First-principles data

When a neutral P antisite on the Fe site in hexagonal MnFeP (27-site supercell) is calculated with DFT-HSE06, the density of states within about 0.4 eV of the Fermi level is 0.295 states/eV per atom, the spin polarisation near the Fermi level is 12.98 %, the net spin moment of the cell is 43.03 μB and the largest spin moment on one atom is 3.700 μB.

We ran HSEsol on a neutral Y-on-Pd antisite (site 3 of 4) in YNb2Pd9 (I4/mmm) (24-atom cell) and found that its density of states within about 0.4 eV of the Fermi level is 0.362 states/eV per atom.

We ran LDA (VWN) on a W-for-Co substitution in delafossite PdCoO2 (x_W = 25%) and found that its density of states within about 0.4 eV of the Fermi level is 0.631 states/eV per atom.

When Mg2Pd5PtB (I4mm) is calculated with DFT-HSE06, the density of states within about 0.4 eV of the Fermi level is 0.223 states/eV per atom.

We ran DFT-PBEsol on Ir4Pt4Cu5Ni (P1) and found that its density of states within about 0.4 eV of the Fermi level is 1.013 states/eV per atom and its energy of mixing from Ir2Pt2Cu3 and Ir2Pt2Ni3 in the C2/m structure is 0.326 meV/atom.

When a neutral Fr vacancy defect in Fr2KRuF6 (Fm-3m) (30-site supercell) is calculated with DFT-r2SCAN (remark: doubtful: the run may have ended in a false, metastable or unconverged electronic or spin state), the density of states within about 0.4 eV of the Fermi level is 0.277 states/eV per atom and the spin polarisation near the Fermi level is -98.65 %.

We ran DFT-PBEsol on PdPtCu5 (Cm) and found that its density of states within about 0.4 eV of the Fermi level is 0.373 states/eV per atom.

When a neutral Ba vacancy defect (14-fold site) in Ba3Mg4Au4 (Immm) (33-site supercell) is calculated with DFT-PBEsol, the density of states within about 0.4 eV of the Fermi level is 0.517 states/eV per atom.

We ran DFT-HSE06 on a neutral Zn vacancy defect in Hf3AuCu2Zn3 (P31m) (27-site supercell) and found that its density of states within about 0.4 eV of the Fermi level is 0.534 states/eV per atom.

When D019 Fe3Ga (P6_3/mmc) is calculated with HISS, the density of states within about 0.4 eV of the Fermi level is 0.364 states/eV per atom, the spin polarisation near the Fermi level is -35.35 % and the largest spin moment on one atom is 3.120 μB. Measurements on Fe3Ga (Fm-3m) find an ordered moment of 1.7 μB (for Fe).

We ran DFT-r2SCAN on InGa3AsBi3 (Pmm2) and found that its density of states within about 0.4 eV of the Fermi level is 0.107 states/eV per atom.

We ran DFT (LDA) on a Ca-for-Mg substitution (13-fold site) in Mg2Si (Pnma) (site fraction 1/32) and found that its density of states within about 0.4 eV of the Fermi level is 0.214 states/eV per atom.